DFT results

Compound	Symmetry	Case	observed	Method	Remark	Result
CoCu₂Al₄	C2/m	Ni on the Cu site, 1 in 10	-	PBEsol	-	energy of substitution -0.74 eV
Ba₂SbTe₅	I4mm	Sn on the Sb site, 1 in 4	-	vdW-DF2	-	electronic DOS in a window of about ±0.4 eV centered on the Fermi energy 0.312 states/eV per atom
LiGaSi₂O₆ clinopyroxene	C2/c	(001) face, 9.9 Å film	-	HSE06	-	calculated lowest direct band-gap energy E_dir 4.046 eV
Nb₄BSi	P4/mcc	W on the Nb site, 1 in 16	-	optB88-vdW	doubtful: the cells may differ in a second way, such as a distortion that only some of them made, so their differences needn't come from the stated change	electronic DOS in a window of about ±0.4 eV centered on the Fermi energy 0.513 states/eV per atom
MnB₄	-	thin film exposing the (010) face, about 11 Å thick, with C for the outermost B	-	PBEsol	-	electron spin polarization in an energy window around EF 0.58 %; largest local magnetic moment (spin contribution) 0.851 μB
wurtzite-derived Zn₂PN₃	-	-	optical gap 3.7 eV (at an unstated temperature, by diffuse reflectance spectroscopy, on a powder)	LDA	-	calculated maximum gap around the Fermi energy 2.739 eV; calculated energy separation between the highest filled and lowest empty states 2.739 eV
PtCu2Al	C2/m	(010) surface, 5.5 Å film	-	PBEsol	-	E_surf 1.96 J m⁻²
weberite-type La₃NbO₇	Pnma	Sr on the La site (6-fold site), 1 in 12	-	PBEsol	doubtful	total spin magnetic moment of the cell 0.663 μB; largest local magnetic moment (spin contribution) 0.064 μB
PdNiF6	R-3	(11-20) surface, 4.9 Å film	-	PBEsol	-	E_surf 0.66 J m⁻²
PtPd4Ni4	I4/mmm	(100) surface, 8.0 Å film	-	PBEsol	-	E_surf 2.13 J m⁻²
Al4P3As	P3m1	(11-20) surface, 9.7 Å film	-	MS-PBEl	doubtful: it includes the strain energy of another functional's geometry	E_surf 0.79 J m⁻²
UNi₄In	F-43m	-	-	HSE06	doubtful	electron spin polarization in an energy window around EF 13.71 %; largest local magnetic moment (spin contribution) 1.873 μB
Sc2Cu2Zn	P4/mbm	(100) surface, 7.0 Å film	-	PBEsol	-	workfunction 3.54 eV
Cd₅HgS₂Se₄	P3	Ag on the Cd site (next to 1 S and 3 Se), 1 in 15	-	r2SCAN+D3(BJ)-ATM	doubtful	total spin magnetic moment of the cell 0.500 μB; largest local magnetic moment (spin contribution) 0.074 μB
Mg₂CdS₂Se	Cmc2₁	(100) face, 12.3 Å film	-	r2SCAN	-	IP 6.44 eV
In₃BiTe	P2₁/m	(010) face, 7.1 Å film	-	PET-MAD-S 1.6 (machine-learned potential)	-	E_surf 0.18 J m⁻²
pyrite-type GeN₂	-	Cl on the N site, 12.5% Cl	-	MN15	-	calculated maximum gap around the Fermi energy 4.327 eV; calculated energy separation between the highest filled and lowest empty states 4.327 eV
TaCo₆Si₆	P6/mmm	(10-11) face, 3.6 Å film	-	PBEsol	-	E_surf 2.35 J m⁻²
FeCoPt₂	I4/mmm	-	-	HSE06	-	magnetic moment per atom 1.58 Bohr magnetons per atom
Sc₂In₃GaN₆	C2/m	neutral Ga-on-In antisite defect (site 1 of 2), 36-atom cell, from the pure elements	-	r2SCAN	-	ΔEf -0.36 eV
Hf4Zr4C4N	C2/m	-	-	PBEsol	-	ΔEf -0.98 eV atom⁻¹
Ag₂SnTe₃	Fdd2	(010) face, 20.3 Å film	-	HISS	-	IP 5.62 eV
VMoAs₄	Cm	(010) face, 8.2 Å film	-	r2SCAN+SOC	-	calculated VBM–CBM gap 0.00 eV
cubic ZnO₂	-	(110) face, 3.4 Å film	-	mTASK	-	IP 5.96 eV